Computed values

1. NaAgLi$_{2}$ZrO$_{4}$ (space group Cm): r2SCAN+D3(BJ)-ATM mean electron effective mass 0.61 m_e
2. Nb$_{4}$ZnSnC$_{2}$ (space group P$\bar{6}$m2): hybrid DFT (HSE06) computed band gap 0.0 eV
3. Pb$_{2}$TiNbO$_{6}$ (space group P4/mmm), +2% biaxial strain in the (001) plane: DFT (r2SCAN) (remark: without LO-TO splitting) highest zone-center phonon frequency 654 cm-1
4. Sr$_{2}$Pd (space group I4/mmm): rMS-RPBEl (remark: doubtful) density of states within about 0.2 eV of the Fermi level 0.621 states/eV per atom, mean Fermi velocity 4.365 10⁵ m/s
5. ordered Hf$_{0.8}$Ti$_{0.2}$S$_{1.2}$Se$_{0.8}$ (space group P3m1), -0.5% uniaxial strain along [1-100]: r2SCAN+D3(BJ) energy relative to the unstrained cell 0.240 meV/atom, uniaxial stress, positive in tension -0.671 GPa
6. ordered Ga$_{0.625}$Al$_{0.375}$Sb$_{0.5}$As$_{0.5}$ (space group Amm2), +1.5% uniaxial strain along [100]: B1WC computed smallest direct gap 0.857 eV
7. Al2TaC3 (space group P-3m1), -1% biaxial strain in the (10-10) plane: WC density of states within about 0.2 eV of the Fermi level 0.303 states/eV per atom
8. ordered Ba$_{0.5}$Sr$_{0.5}$ZrO$_{3}$ (space group R3): DFT (r2SCAN) (remark: doubtful) hole mass (harmonic mean over directions) 3.131 m_e
9. NiAs-type MgTe (space group P6$_{3}$/mmc): DFT-PBEsol energy relative to the R3m structure -18.95 meV/atom
10. rhombohedral graphite (C) (space group R$\bar{3}$m): r2SCAN+rVV10 volume 9 Å³/atom; vs lab value: volume = 8.74 Å³/atom (diffraction)
11. AgInSe2 (space group P3m1): PET-OMat-S (machine-learned potential) bulk modulus 41 GPa; vs lab value: AgInSe2 (chalcopyrite, I-42d): bulk modulus = 42 GPa
12. NbPtGe (space group P6$_{3}$mc): PET-OMAD-S (machine-learned potential) elastic constant C44 70.80 GPa, Poisson's ratio (Hill average) 0.360, longitudinal speed of sound in a polycrystal 4.632 km/s, transverse speed of sound in a polycrystal 2.168 km/s, elastic Debye temperature 288.1 K
13. ordered Ga$_{0.25}$Al$_{0.75}$As$_{0.75}$Sb$_{0.25}$ (space group Cm), -1.5% biaxial strain in the (100) plane: WC energy relative to the unstrained cell 5.204 meV/atom, mean in-plane stress, positive in tension -2.302 GPa
14. CuSi (space group Immm), at 7.5 GPa: DFT (r2SCAN) (remark: without LO-TO splitting) highest zone-center phonon frequency 466 cm-1
15. Cu$_{2}$GaGe$_{3}$ (space group P$\bar{4}$m2): DFT-PBEsol resistivity times mean free path, ρλ (along c) 9.312 10⁻¹⁶ Ω m²
16. Cs$_{2}$KMoBr$_{3}$F$_{3}$ (space group Fmm2): hybrid DFT (HSE06) volume 29 Å³/atom
17. Pd$_{3}$In (space group Pm$\bar{3}$m), +0.8% uniaxial strain along [110]: PBEsol+DMFT largest lasting moment of a d shell in the paramagnet 0.033 μB, largest instantaneous moment of a d shell 0.676 μB, mass enhancement of the quasiparticles 1.055
18. beta-Si$_{3}$N$_{4}$, +1.5% biaxial strain in the (0001) plane: TPSSh computed smallest direct gap 5.630 eV; vs lab value: unstrained Si3N4 (Fd-3m): band gap = 5.05 eV
19. Cs2MoF5 (space group P4/mmm): HLE17 (remark: not the ground state) largest spin moment on one atom 2.663 μB
20. ordered Ba$_{2}$Zn$_{0.5}$Cd$_{0.5}$ (space group Cmmm): DFT (r2SCAN) formation energy -0.2 eV/atom
21. PtAu$_{3}$ (space group P4/mmm): BEEF-vdW density of states within about 0.2 eV of the Fermi level 0.418 states/eV per atom, mean Fermi velocity 7.506 10⁵ m/s
22. Co$_{2}$Zn$_{2}$Ge (space group P$\bar{3}$m1), -2.4% uniaxial strain along [11-20]: DFT (r2SCAN) lattice constant a 3.951 Å, lattice constant c 4.962 Å, density 8.105 g/cm³, mean distance to the nearest neighbour 2.386 Å, shortest distance from Co to its first shell of neighbours 2.324 Å, longest distance from Co to its first shell of neighbours 2.616 Å
23. ordered Ta$_{0.5}$Nb$_{0.5}$Mo$_{3}$ (space group P4/mmm), +1% biaxial strain in the (100) plane: PET-MAD-S 1.6 (machine-learned potential) lowest optical phonon at the zone centre (negative if imaginary) 108.0 cm⁻¹
24. ScTi$_{2}$RuN (space group I4/mcm): DFT-PBEsol density of states within about 0.2 eV of the Fermi level 0.943 states/eV per atom